DFT results

Task: estimate the hybrid DFT (HSE06) result for cubic Al$_8$As$_7$N (F$\bar{4}$3m, No. 216).
Answer: computed energy band gap 0.4 eV

Task: estimate the optB86b-vdW result for (NO2)SbF6 (Cmmm).
Answer: computed energy band gap 3.4 eV

Q: What does GW (G0W0 from r²SCAN) give for tetragonal BeCdSi$_2$P$_4$ (I$\bar{4}$, No. 82) (start: r²SCAN)?
A: The computed energy band gap is 2.2 eV.

Experimentally, TaON (C2/m) has a band gap of 2.03 eV (powder, optical).
Q: What does hybrid DFT (HSE06) give for γ-tantalum oxynitride?
A: The computed energy band gap is 3.4 eV.

Q: What does hybrid DFT (HSE06) give for sodalite-type Sr$_4$Al$_6$O$_{12}$Se?
A: The computed energy band gap is 4.1 eV.

Task: estimate the DD-r²SCANH with spin-orbit coupling result for triclinic La$_8$Sc$_7$SbO$_{24}$ (P$\bar{1}$, No. 2).
Answer: computed energy band gap 3.7 eV

Q: What does DD-r²SCANH with spin-orbit coupling give for pyrochlore Y2Ti2O7 (Fd-3m)?
A: The computed energy band gap is 5.0 eV.

Task: estimate the hybrid DFT (HSE06) result for GaVO4 (I-4).
Answer: computed energy band gap 5.0 eV

Task: estimate the hybrid DFT (HSE06) result for Sr5CaNb36O96 (C2).
Answer: computed energy band gap 3.4 eV

Task: estimate the hybrid DFT (HSE06) result for Hg7Cd8OsTe8S8 (P1).
Answer: computed energy band gap 0.5 eV

Task: estimate the HSEsol result for CaInI3 (Cmcm).
Answer: computed energy band gap 3.4 eV

Task: estimate the DFT (r2SCAN) result for monoclinic Ti$_2$BeSi$_2$ (C2/m, No. 12).
Answer: computed energy band gap 0.0 eV

Experimentally, BeGeN2 (Pmc21) has a band gap of 4.9 eV (powder, diffuse reflectance).
Q: What does hybrid DFT (HSE06) give for BeGeN2 (C222)?
A: The computed energy band gap is 4.4 eV.

Task: estimate the hybrid DFT (HSE06) result for tetragonal Li$_4$OBr$_2$ (I4/mmm, No. 139).
Answer: computed energy band gap 6.1 eV

Q: What does G0W0 with spin-orbit coupling give for cubic K$_2$Pb$_2$O$_3$ (I2$_1$3, No. 199)?
A: The computed energy band gap is 2.3 eV.

Task: estimate the GW (G0W0 from r²SCAN) result for monoclinic Sm$_2$Ta$_2$O$_7$Cl$_2$ (C2/m, No. 12) (start: r²SCAN) (remark: 4f levels left out).
Answer: computed energy band gap 5.2 eV